Simulation summary

Within r2SCAN+rVV10, AuIn₇Te₄Se₁₆ (I4̄) is found to have a magnetization M of 0.00 μB per atom. Within HSE06+D3, ZrSeS₂ (P2₁/m) is found to have an enthalpy of formation of -1.34 eV per atom. Within r2SCAN+rVV10, ZnMoB₄C₁₆N₁₆ (P3̄m1) (remark: the magnetic order is undecided) is found to have a magnetization M of 0.05 μB per atom. When Rh2VSn (I4/mmm) is measured, the volume is 15.04 Å³/atom (diffraction). Rh₂VSn (I4/mmm) was studied in DFT-r2SCAN, where its mean atomic volume equals 15.2 Å^3/atom. Within r2SCAN, against HSE06's band edges, Sb_Mo in WMoO₆ (Amm2) is found to have a donor ionisation energy (E_C − E_D) of 1.70 eV, an acceptor ionization energy of 1.08 eV and an ionisation energy of the defect's deepest level with respect to the closer band edge of 1.08 eV. Within r2SCAN+rVV10, the (101̄7) surface of thallium antimony ditelluride (TlSbTe₂) (R3̄m) is found to have a surface energy γ of 0.34 J m⁻². Within DFT-r2SCAN, Ca2Rh12Sn7 (P-6) is found to have an average formation energy E_f for a vacancy set of 0.73 eV. Within DFT-r2SCAN, a (101̄4)-oriented Sc₂SbTe surface (R3̄m) is found to have a work function Φ of 3.51 eV. Within DFT-r2SCAN, Clᵢ in Hf₅CN₄ (R3̄m) (remark: with one N atom pushed out of its site, with the framework broken) is found to have a binding energy of an extra chlorine atom to the host lattice of -6.33 eV. a (110)-oriented Pd₁₃B₂ surface (P1̄) was studied in RPBE, where its surface energy γ equals 1.22 J m⁻². Within r2SCAN+rVV10, against HSE06's band edges, interstitial H in Ga2Se5 (C2/m) is found to have an ionisation energy of the defect's deepest level with respect to the closer band edge of 0.73 eV, a donor ionisation energy (E_C − E_D) of 0.73 eV, an acceptor ionization energy of 1.13 eV and a H⁺ interstitial formation energy at the valence band edge of 0.22 eV. Within DFT-PBEsol, a (131)-oriented TiNb₂ surface (Cmcm) is found to have a work function Φ of 4.58 eV. Within DFT-HSE06, Sr₄PdO₆ (R3̄c) is found to have a calculated min. direct gap of 3.32 eV and a calculated E_g (with SOC) of 3.32 eV. Interstitial Zn in fluorite-type CoSi2 (Fm-3m) was studied in DFT-r2SCAN (remark: with one Co atom pushed out of its site, with the framework broken), where its binding energy of an extra zinc atom to the host lattice equals -1.61 eV. K_Ba in Ba₃Ge₂S₇ (P2₁/c) was studied in the study of a defect (r2SCAN+rVV10, against HSE06's band edges), where its impurity formation energy for a Fermi level at the center of the band gap equals -0.44 eV. Within RPBE, Tl₇Bi (I4/mmm) (remark: relaxed again to a c axis 11% longer than its try's) is found to have a RPBE adsorption energy of H of 0.66 eV.